[MACE-MPA-0 (machine-learned potential)] monoclinic NiPd5Ge4 (Pm): atomic volume = 16 A^3/atom
[GGA-PBEsol] cubic Te (Pm-3m): atomic volume = 31 A^3/atom [experiment: Te (P3221): volume = 33.77 Å³/atom (diffraction)]